Calculated properties

Within rSCAN, Ru4Co5 (I4/mmm, no. 139) is found to have a net magnetization of 1.34 μB/atom.

2H-TaS2 (ε_biax = -0.5% in the (0001) plane) was studied in HSE06+D3(BJ), where its DOS near E_F (about ±0.2 eV) equals 0.594 states/eV per atom, its energy relative to the unstrained structure equals 0.810 meV atom⁻¹ and its direction-averaged in-plane stress σ_ip (positive for tension) equals -1.517 GPa.

C4H8N3O4As (P1) (at 2 GPa) was studied in r²SCAN+D3(BJ) (remark: doubtful), where its b lattice parameter equals 6.066 Å.

Al5CoPt4 (P4/mmm, no. 123) ([001], [100] shear strain component = +4.5%) was studied in DFT-PBEsol, where its mean nearest-neighbour (NN) spacing equals 2.562 Å, its shortest Pt–neighbor distance in the first coordination shell equals 2.596 Å and its longest Pt–neighbour distance in the first coordination sphere equals 3.074 Å.

AlZnLa (P6_3mc, no. 186) ([11-20], [1-100] shear strain component = +3.38%) was studied in DFT-PBEsol, where its energy relative to the unstrained structure equals 3.389 meV atom⁻¹ and its σ_shear equals 1.381 GPa.

Within DFT-PBEsol, AlPd3PtIr3 (C2/c, no. 15) (remark: without LO-TO splitting) is found to have a highest optical phonon frequency at Γ of 280 1/cm.

Experimentally, unstrained In2O3 (cubic, Ia-3) has an electron mass of 0.3 m_e. In2O3 (C2/m) (+3% biaxial strain in the (001) plane, other dimensions held) was studied in DFT-r2SCAN, where its CBM effective mass equals 0.15 m0.

Within WC, GaPtTi (P6_3/mmc, no. 194) is found to have a DOS near E_F (about ±0.2 eV) of 0.614 states/eV per atom.

Within SevenNet-l3i5+D3(BJ) (machine-learned potential), Sb4Te3 (R-3m, no. 166) (ε_biax = -2.25% in the (0001) plane) is found to have an energy relative to the unstrained structure of 4.755 meV atom⁻¹ and a direction-averaged in-plane stress σ_ip (positive for tension) of -1.107 GPa.

Ca3MgMo4O16 (C2) was studied in DFT-r2SCAN, where its volume per atom equals 12.3 Å^3/atom.

Sn4Ni2Ag (R-3m, no. 166) was studied in PET-OMat-S (machine-learned potential), where its volume per atom equals 20.5 Å^3/atom.

Within HSE06+BSE, Mg4SiGeO8 (F-43m) (+1.5% biaxial strain in the (001) plane) is found to have a BSE refractive index at 589 nm of 1.792.

MnIn (P4/mmm) was studied in TPSS, where its net magnetization equals 1.59 μB/atom.

In the lab, InAgTe2 (I-42d) shows a volume of 33.02 Å³/atom (diffraction). Within CHGNet 0.3.0 (machine-learned potential), chalcopyrite InAgTe2 is found to have a volume per atom of 35.3 Å^3/atom.

Within PET-OMat-S (machine-learned potential), NiPt5GeSi2 (I-4m2, no. 119) is found to have a lowest zone-centre optic mode frequency (negative when imaginary) of 55.81 1/cm.

PtCuF6 (P-31c, no. 163) was studied in DFT (LDA), where its DOS near E_F (about ±0.4 eV) equals 0.479 states/eV per atom, its spin polarisation of the electronic states near the Fermi level equals -57.48 % and its maximum site-projected spin moment equals 0.587 Bohr magnetons.

Experiment gives Cu3Au (Pm-3m) a Debye temperature of 284 K. L12 Cu3Au (Pm-3m, no. 221) was studied in WC, where its Poisson's ratio (Hill) equals 0.357, its longitudinal sound velocity v_l (polycrystalline) equals 4.353 km s⁻¹, its transverse acoustic velocity v_T in polycrystalline form equals 2.054 km s⁻¹ and its Debye temperature from elastic constants equals 293.5 K.

Within vdW-DF-cx, CdCoF5 (Immm) (+3.6% shear strain between [010] and [001]) is found to have a net magnetization of 0.50 μB/atom.

Measurements on unstrained GaAgS2 (chalcopyrite, I-42d) find a band gap of 2.55 eV. chalcopyrite GaAgS2 (ε_biax = +1.2% in the (100) plane) was studied in DFT-HSE06, where its calculated band-gap energy equals 2.24 eV.

SnSi2O6 (C222, no. 21) (ε_biax = +2.4% in the (001) plane) was studied in mBJ, where its calculated band-gap energy equals 5.70 eV.

Within HISS, C12H12N2Te2 (P-1, no. 2) (external pressure of 8 GPa) is found to have a calculated band-gap energy of 1.85 eV.

CdCu2GeS4 (Aem2, no. 39) was studied in PET-MAD-S 1.6 (machine-learned potential), where its bulk modulus B equals 70 GPa.

Within DFT-PBEsol, elpasolite YKRb2F6 (Fm-3m, no. 225) is found to have a CBM effective mass of 0.53 m0.

Bi2Si3O9 (P6_3/m, no. 176) (uniaxial strain ε = -2.4% along [1-100]) was studied in DFT-r2SCAN, where its c equals 9.619 Å, its calculated density equals 5.641 g cm⁻³, its mean nearest-neighbour (NN) spacing equals 1.694 Å, its shortest Si–neighbor distance in the first coordination shell equals 1.611 Å, its longest Si–neighbour distance in the first coordination sphere equals 1.651 Å and its avg. transverse strain ε_T equals 0.604 %.

Within DFT-r2SCAN, Ga2In2PSb3 (R-3m, no. 166) is found to have a volume per atom of 24.0 Å^3/atom.

Within DFT-r2SCAN, Tl3Na6SbAs2O12 (I222) (remark: doubtful) is found to have a directionally averaged hole effective mass (harmonic mean) of 1.468 m0.

CoFeVTi (F-43m, no. 216) was studied in DFT-r2SCAN, where its net magnetization equals 0.44 μB/atom.

Within HLE17, Sn2VTiS8 (P-3m1, no. 164) (ε_biax = -1.2% in the (0001) plane) is found to have a calculated band-gap energy of 0.00 eV.

Within PET-MAD-S 1.6 (machine-learned potential), MoTaTi2C3 (P-1, no. 2) (ε_biax = -1% in the (010) plane) is found to have a volume per atom of 11.7 Å^3/atom.

PbVO2 (R-3m, no. 166) was studied in RPA@r²SCAN, where its formation energy per atom equals -1.79 eV atom⁻¹.

Ca2SnO4 (Pbam) (+3% biaxial strain in the (010) plane) was studied in rigid-ion Morse (force field), where its energy relative to the unstrained structure equals 15.16 meV atom⁻¹ and its direction-averaged in-plane stress σ_ip (positive for tension) equals 5.961 GPa.

Within BEEF-vdW, Pt3Ni5 (I-4m2) is found to have a DOS near E_F (about ±0.2 eV) of 1.502 states/eV per atom, a spin polarisation of the electronic states near the Fermi level of -72.07 % and a maximum site-projected spin moment of 0.800 Bohr magnetons.